PET-OMAD-S (machine-learned potential) predicts that scheelite-type yttrium orthovanadate has an atomic volume of 11.6 Å3/atom. When YVO4 (I41/amd) is measured, the volume is 13.28 Å³/atom (diffraction).
PET-MAD-S 1.6 (machine-learned potential) predicts that K5HCl4 (R-3m) has an atomic volume of 29.6 Å3/atom.
r2SCAN+D3(BJ) predicts that C2N2O3 (Pnma, #62) has an atomic volume of 13.8 Å3/atom.
Stillinger-Weber (force field) gives ordered Hg0.4Cd0.6Se0.6Te0.4 (Cm, #8) an atomic volume of 30.2 Å3/atom.